When a two-dimensional structure of ZrSn3S8 is calculated with PBE, the electron effective mass is 0.37 m0.
We ran r2SCAN on Pb2ZrTiO6 (R3m) (+1% biaxial strain in the (0001) plane) and found that its electron effective mass is 1.59 m0.
When Ga3AlPAs3 (Cm) is calculated with PBEsol+D3, the electron effective mass is 0.08 m0.
When SnHfSi2O8 (Cmmm) is calculated with PBEsol, the electron effective mass is 0.36 m0.
We ran rev-vdW-DF2 on CdGeO2 (P4mm) and found that its electron effective mass is 0.55 m0.
When MgGaAlO4 (Imma) (-2.4% uniaxial strain along [100]) is calculated with PBEsol, the electron effective mass is 0.33 m0.
We ran mBJ on CsRbPb2I6 (P4/mmm) and found that its electron effective mass is 0.20 m0.
We ran PBE on AlIn3O6 (R32) (R3 order with 38% unlike pairs) and found that its electron effective mass is 0.20 m0.
We ran PBEsol on SrCaPt3O8 (R3m) (-2.4% uniaxial strain along [11-20]) (remark: doubtful) and found that its electron effective mass is 1.44 m0.
We ran PBE on LuYSc2O6 (R32) and found that its electron effective mass is 0.54 m0.
We ran r2SCAN+rVV10 on BaPbTi2O6 (P4/mmm) (on the lattice of BaPbSn2O6) (remark: doubtful) and found that its electron effective mass is 0.74 m0.
We ran PBEsol on Li4NCl (R-3m) (-3% biaxial strain in the (0001) plane) and found that its electron effective mass is 0.41 m0.
When MgSn2O5 (Cmcm) is calculated with PBEsol, the electron effective mass is 0.25 m0.
When smithsonite (ZnCO3) (R-3c) (+3% biaxial strain in the (10-10) plane, other dimensions held) is calculated with PBE, the electron effective mass is 0.65 m0.
When TiO2-II (+1.5% biaxial strain in the (010) plane) is calculated with vdW-DF-cx (remark: doubtful), the electron effective mass is 1.99 m0. When unstrained TiO2 (anatase, I41/amd) is measured, the electron mass is 1 m_e (approximate).
We ran PBEsol on SrAl2HfO6 (R32) and found that its electron effective mass is 0.66 m0.
When GeSiO4 (P2_1) is calculated with r2SCAN, the electron effective mass is 0.57 m0.
We ran PBE on Ba2HfZrO6 (Fm-3m) and found that its electron effective mass is 0.49 m0.
We ran PBEsol on a two-dimensional structure of Al2SeS (+3% biaxial strain in its plane) and found that its electron effective mass is 0.43 m0.
When rock-salt AlN (at 6 GPa) is calculated with PBE, the electron effective mass is 0.42 m0.
When BaSrZr2O6 (Pmm2) is calculated with LAK, the electron effective mass is 0.54 m0.
We ran PBE+D4 on InAl3N4 (P3m1) (at 8 GPa) and found that its electron effective mass is 0.29 m0.
We ran PBEsol on Pb2ScNbO6 (Amm2) (+1.5% uniaxial strain along [100]) (remark: doubtful) and found that its electron effective mass is 0.95 m0.
When Cd2SnZnO4 (Pmm2) is calculated with LDA, the electron effective mass is 0.78 m0.
When phosgenite-type Pb2CO3Br2 is calculated with WC, the electron effective mass is 0.52 m0.
We ran GLLB-SC on BiAlO3 (R3m) (+1.5% biaxial strain in the (0001) plane) and found that its electron effective mass is 0.37 m0.
When 8H-ZnS (P6_3mc) (+2% biaxial strain in the (0001) plane, other dimensions held) is calculated with GLLB-SC, the electron effective mass is 0.20 m0. In experiments on unstrained ZnS (F-43m), the electron mass is 0.2 m_e (infrared cyclotron resonance in pulsed fields).
When a two-dimensional structure of In4TeSeS2 is calculated with BLYP, the electron effective mass is 0.21 m0.
We ran rSCAN on SrO2 (I4/mmm) (remark: doubtful) and found that its electron effective mass is 0.97 m0.
When Ge2N2O (Cmc21) (+1% biaxial strain in the (001) plane) is calculated with PBE, the electron effective mass is 0.31 m0.
We ran PBE+U on Sr2HfGeO6 (Fm-3m) (remark: doubtful) and found that its electron effective mass is 0.45 m0.
When InAlN2 (R3m) (-0.8% uniaxial strain along [0001]) is calculated with revTPSS, the electron effective mass is 0.09 m0.